Computed values

Crystal, Space group, Case, Method, Remark, Result, experiment
Mo10B4AsP, I422, +2% uniaxial strain parallel to [100], HSE06, -, calculated band gap 0.00 eV, -
RuFe3Cd4, P4/mmm, -, r2SCAN, -, electronic DOS in a window of about ±0.2 eV centered on the Fermi energy 0.540 states/eV per atom; spin polarization near EF -44.27 %; largest atomic spin magnetic moment 2.897 μB, -
InSbSeTe2, R3m, 4 GPa, PET-OMAD-S+D3(BJ) (machine-learned potential), -, cell volume per atom 25.4 A^3/atom, -
epsilon-iron monosilicide, P2_13, ε_biax = -1.5% in the (110) plane, r2SCAN, -, calculated minimum direct band gap 0.298 eV, "unstrained FeSi (P213): smallest direct gap = 0.08 eV (single crystal, 4.2 K, infrared reflectivity and THz spectroscopy)"
Pb3SSeTe, P3m1, -, PBEsol, -, ρ 8.202 g/cc; mean nearest-neighbor separation 3.035 angstrom; unit cell dimension a 4.346 angstrom; unit-cell edge length c 10.65 angstrom; average Pb-site bond length (6 nearest neighbors) 3.076 angstrom, -
Cs2CeI6, P-3m1, -, SOGGA11, doubtful, hole effective mass (harmonic mean over directions) 1.132 mₑ, -
ordered Ba0.5Sr0.5Nb2O6, P2/m, "+2.4% biaxial strain parallel to (100), zero out-of-plane strain", LAK, -, calculated band gap 3.03 eV, "unstrained Ba0.5Sr0.5Nb2O6 (alloy, P4bm): band gap = 3.4 eV (indirect, with tail to 2.6 eV, photoelectrolysis quantum efficiency)"
V5Ge3, P6_3/mcm, -1% uniaxial strain parallel to [1-100], r2SCAN, doubtful, average Poisson strain 0.255 %, -
CuCo4Sc5, P4/mmm, -, SevenNet-0 (machine-learned potential), without LO-TO splitting, highest Γ-point phonon frequency 243 1/cm, -
AuNi4Ti, F-43m, 10 GPa, r2SCAN, -, electronic DOS in a window of about ±0.2 eV centered on the Fermi energy 0.584 states/eV per atom, -
AlCo4Ta3, P4/mmm, -, MACE-MPA-0 (machine-learned potential), -, formation energy per atom -0.30 eV atom⁻¹, -
Ga3LuC3, Cc, -, SevenNet-l3i5 (machine-learned potential), -, lowest optical phonon frequency at Γ (imaginary shown as negative) 78.19 1/cm, -
ordered Ga0.8Al0.2As0.4Sb0.6, Imm2, ε_biax = -2% in the (100) plane, PET-OMAD-S (machine-learned potential), -, cell volume per atom 25.5 A^3/atom, -
ZrTaHf2S8, P3m1, -, LDA, -, calculated band gap 0.00 eV, -
LiNi3, Pmm2, -, HSEsol, -, magnetic moment per atom 0.47 Bohr magnetons per atom, -
PbSr2S3, Immm, -, HSE06, -, average electron effective mass 0.25 mₑ, -
BeCa3N2O, P4/mmm, -, HSE06, -, formation energy per atom -1.54 eV atom⁻¹, -
Ga4AlMn3Co8, Pm-3m, -, WC, -, magnetic moment per atom 0.78 Bohr magnetons per atom, -
Co2Si (dicobalt silicide), Fm-3m, -, TPSS, -, electronic DOS in a window of about ±0.2 eV centered on the Fermi energy 1.408 states/eV per atom; mean Fermi speed 3.087 10⁵ m/s; spin polarization near EF -29.73 %; largest atomic spin magnetic moment 0.188 μB, -
Au2SrGeS2Se2, P1, -, r2SCAN, "doubtful: the cells may differ in a second way, such as a distortion that only some of them made, so their differences needn't come from the stated change", energy difference ΔE with respect to the C2 ordered configuration -9.180 meV/atom, -
Cs2CuAuCl2Br4, I4/mmm, -, PBEsol, without LO-TO splitting, highest Γ-point phonon frequency 376 1/cm, -
ordered TaPtS3Te0.5Se0.5, Cm, -, PBEsol, -, ρ 8.104 g/cc; mean nearest-neighbor separation 2.429 angstrom; unit cell dimension a 11.44 angstrom; b lattice parameter 6.967 angstrom; unit-cell edge length c 8.052 angstrom; lattice angle β of the conventional cell 132.7 °, -
Sn2BaTe3, P-3m1, "P3m1 ordering, 33% unlike pairs", vdW-DF3-opt1, -, average electron effective mass 0.23 mₑ, -
Pt3Pd5W4, C2, -, r2SCAN, -, cell volume per atom 15.0 A^3/atom, -